Computed values

BEEF-vdW predicts that Ge$_{2}$LaMnPd (space group I$\bar{4}$m2) has a mean atomic volume of 19.9 Å^3/atom.
PET-MAD-S 1.6 (machine-learned potential) gives stannite-type Cu$_{2}$GeTe$_{4}$Zn (-1.5% [100] uniaxial strain) a mean atomic volume of 27.2 Å^3/atom.
HSE predicts that CaCs$_{2}$STe (space group Ima2) has a mean atomic volume of 44.6 Å^3/atom.
GGA-PBEsol gives Ge$_{3}$HfMg$_{4}$O$_{12}$ (space group P$\bar{1}$) a mean atomic volume of 9.8 Å^3/atom.
In the lab, Cl6PbRb2 (Fm-3m) shows a volume of 29.63 Å³/atom (diffraction). optB86b-vdW gives Cl$_{6}$PbRb$_{2}$ (space group P$\bar{3}$m1) a mean atomic volume of 29.0 Å^3/atom.
In experiments on MnO4Sr2 (I4/mmm), the volume is 12.80 Å³/atom (diffraction). SevenNet-l3i5 (machine-learned potential) predicts that MnO$_{4}$Sr$_{2}$ (space group I4/mmm) (remark: not the ground state) has a mean atomic volume of 13.4 Å^3/atom.
In experiments on C2Ce (I4/mmm), the volume is 16.21 Å³/atom (diffraction). HSE gives C$_{2}$Ce (space group I4/mmm) a mean atomic volume of 14.2 Å^3/atom.
MACE-MPA-0 (machine-learned potential) predicts that Sc$_{2}$Se (space group P6$_{3}$mc) has a mean atomic volume of 22.8 Å^3/atom.